crystal & space group & system & lab value & theory & remark & result \\
\hline
HfWN₂ (hafnium tungsten nitride) & No. 187 & +2.25% shear strain between [0001] and [11-20] & - & DFT (PBE) & - & average nearest-neighbor distance 2.193 Å; shortest bond length from Hf to its first coordination sphere 2.321 Å; longest Hf–neighbour distance in the first coordination sphere 2.382 Å \\
PbSnHfRuO₆ & No. 216 & - & - & SevenNet-0 (machine-learned potential) & - & min. optical phonon freq. at Γ (imag. as negative) -195.0 cm⁻¹ \\
In₂Te₅ (indium telluride) & No. 87 & +0.75% uniaxial strain along [001] & unstrained In2Te5 (C2/c): volume 35.19 Å³/atom (diffraction) & DFT (PBEsol) & - & cell volume per atom 33.4 Å3/atom \\
W4Se3Te5 & P3m1 & +0.8% biaxial strain in the (0001) plane & - & DFT (PBE) & doubtful & m_e* 0.54 m_0 \\
BaCu₂SnSe₄ (barium copper tin selenide) & No. 40 & -3% biaxial strain in the (001) plane & unstrained BaCu2SnSe4 (Ama2): band gap 1.8 eV & HSEsol & - & calculated E_g (direct) 1.330 eV \\
Cd₂Hg₂STe₃ & No. 6 & - & - & PBE+D3(BJ) & - & cell volume per atom 32.4 Å3/atom \\
NbMoN2 & P3m1 & - & - & SevenNet-l3i5 (machine-learned potential) & - & B_0 322 GPa \\
V4Se3S3Te2 & - & sheet & - & PBE+D3(BJ) & - & average nearest-neighbor distance 2.430 Å; vertical distance between the top and bottom atoms 9.581 Å; lattice constant a 3.306 Å; b-axis lattice constant 5.741 Å; average nearest-neighbor distance at the 6-coordinate V site 2.483 Å \\
intermetallic Fe₂Co₃Ni₃ & No. 99 & - & - & DFT (PBE) & - & N(E) within ~0.2 eV of E_F 0.762 states/eV per atom; spin polarisation of the electronic states near the Fermi level -58.22 %; largest local spin magnetic moment μ_spin 2.728 μB \\
Hf₂S₃Te & No. 156 & - & - & r2SCAN meta-GGA & - & N(E) within ~0.2 eV of E_F 0.177 states/eV per atom \\
Mg₅Zn₂O₇ (magnesium zinc oxide) & No. 12 & +3% biaxial strain in the (100) plane & - & rigid-ion Morse (force field) & - & E(ε) − E(0) 16.89 meV atom⁻¹; mean in-plane stress σ_∥ (positive = tensile) 9.110 GPa \\
Sr2BiTaO6 & Amm2 & at 4.5 GPa & - & DFT (PBEsol) & - & lattice constant a 8.049 Å; length of lattice vector c 6.062 Å; crystallographic density D_x 7.223 g/cm^3; average nearest-neighbor distance 2.077 Å; shortest bond length from Bi to its first coordination sphere 2.196 Å; volumetric strain -8.199 % \\